Computed values

Compound	Symmetry	Case	Theory	Remark	Result	expt.
Hf1 S1 Si1	P4/nmm	-	DFT-PBE	-	theoretical density 7.88 g cm⁻³; formation energy with respect to competing phases -70 meV/atom; cohesive energy 5.82 eV/atom; density of states at the Fermi energy 0.14 per eV per atom	-
Br6 Hg2 Pb3	C2/m	-	r²SCAN+rVV10	-	ΔHf -0.80 eV/atom	-
Pt2 Si1 Sr1	Cmcm	-	DFT-PBE	-	average volume per atom 20.9 Å^3/atom	-
Co1 La1 Si1	P4/nmm	-	DFT (r2SCAN)	-	shear modulus μ 35 GPa; E-modulus 84 GPa	-
Bi1 Ca2 Cr1 O6	Cmc21	-	r²SCAN+U	the magnetic order is undecided	largest atomic magnetic moment 0.80 μB; saturation magnetic polarisation Js 0.08 T; energetic preference for ferromagnetism over the lowest-lying alternative ordering 0.0 meV per magnetic atom	-
uranium monosilicide	Pnma	-	DFT (r2SCAN)	-	ΔHf -0.36 eV/atom	formation enthalpy -80.3 kJ/mol (orthorhombic)
As1 Sb1 Se1 Te2	R3m	-	r²SCAN+D4	-	theoretical density 6.07 g cm⁻³; formation energy with respect to competing phases 14 meV/atom	-
NbRu2Be	Fm-3m	-	DFT (r2SCAN)	-	average volume per atom 13.5 Å^3/atom	-
As1 P1 Zr5	Cc	-	DFT (r2SCAN)	-	average volume per atom 20.2 Å^3/atom	-
BaPt4Au	P-6m2	-	DFT (r2SCAN)	-	magnetic moment per atom 0.00 μB per atom	-
Nb13 Sb3	Fm-3	-	DFT-PBE	-	ΔHf -0.21 eV/atom	-
MnNiP	P4/nmm	-	r²SCAN+rVV10	-	average volume per atom 12.1 Å^3/atom	-
LaGa2H	P3m1	element: H	DFT (r2SCAN)	-	hull distance of the fully H-depleted structure -73 meV/atom	-
H3 I1 Si1	P21/c	-	hybrid DFT (HSE06)	-	calculated band gap 5.10 eV	-
Fe2 Ga1 Ni1	P42/mmc	-	DFT-PBE	-	largest atomic magnetic moment 2.45 μB; saturation magnetic polarisation Js 1.22 T; modulus of the electron spin polarization P(EF) 74 %; energetic preference for ferromagnetism over the lowest-lying alternative ordering 84 meV per magnetic atom	Fe2 Ga1 Ni1 (inverse Heusler, Hg2CuTi type, F-43m): saturation moment per atom 1.222 μB (SQUID magnetometry)
Mn2Au	I4/mmm	transition: Néel	PBE force theorem	-	force-theorem Weiss temperature -1157 K; width of the magnon spectrum from force-theorem calculations 238 meV; force-theorem magnon velocity 64.6 km/s	-
Ca1 Na1 P2 Pt2	Pmc21	-	DFT (r2SCAN)	-	compression modulus 89 GPa	-
Cr1 Fe1 Ga1 Mn3 O8	R3m	-	r²SCAN+U	-	average volume per atom 11.0 Å^3/atom	-
As2 Sr1 Zn1	Pnma	-	DFT (r2SCAN)	-	magnetic moment per atom 0.00 μB per atom	-
Br6 Ir1 Na1 Rb2	Fm-3m	non-spin-polarized	DFT (r2SCAN)	-	compression modulus 22 GPa	-
BaMg4GeAs2	P4/mmm	-	hybrid DFT (HSE06)	-	calculated band gap 0.87 eV	-
H7 K1 Mn1 V1	C2/m	-	DFT-PBE	-	magnetic moment per atom 0.10 μB per atom	-
Eu2HOBr	Cmme	-	DFT (r2SCAN)	-	theoretical density 6.35 g cm⁻³; formation energy with respect to competing phases 38 meV/atom; cohesive energy 4.29 eV/atom; density of states at the Fermi energy 0.11 per eV per atom	-
Na1 Sb1 Sn1	P63mc	-	hybrid DFT (HSE06)	-	ΔHf -0.28 eV/atom	-
TaNi3	I4/mmm	no spin	DFT (r2SCAN)	-	ΔHf -0.33 eV/atom	-
Ag2 F4 Li1	I-42m	-	DFT (r2SCAN)	-	largest atomic magnetic moment 0.32 μB; saturation magnetic polarisation Js 0.00 T; energetic preference for ferromagnetism over the lowest-lying alternative ordering -15 meV per magnetic atom	-
(HClO)(BrClO)	P21	-	r²SCAN+D4	-	average volume per atom 22.0 Å^3/atom	-
F3 Rb1	C2/m	-	PBE0	-	magnetic moment per atom 0.25 μB per atom	-
Bi2 Cs2 La1 Li1	P3m1	-	DFT (r2SCAN)	-	magnetic moment per atom 0.00 μB per atom	-
Cl6 Fe1 Mn1	P1	-	r²SCAN+U+rVV10	-	theoretical density 2.89 g cm⁻³; formation energy with respect to competing phases 5 meV/atom	-
Cr1 F6 W1	Fm-3m	-	r²SCAN+U	-	magnetic moment per atom 0.00 μB per atom	-
Mn6 Sn6 Th1	P6/mmm	-	r²SCAN+rVV10	-	largest atomic magnetic moment 3.74 μB; saturation magnetic polarisation Js 0.00 T; modulus of the electron spin polarization P(EF) 0.0 %; energetic preference for ferromagnetism over the lowest-lying alternative ordering -17 meV per magnetic atom	-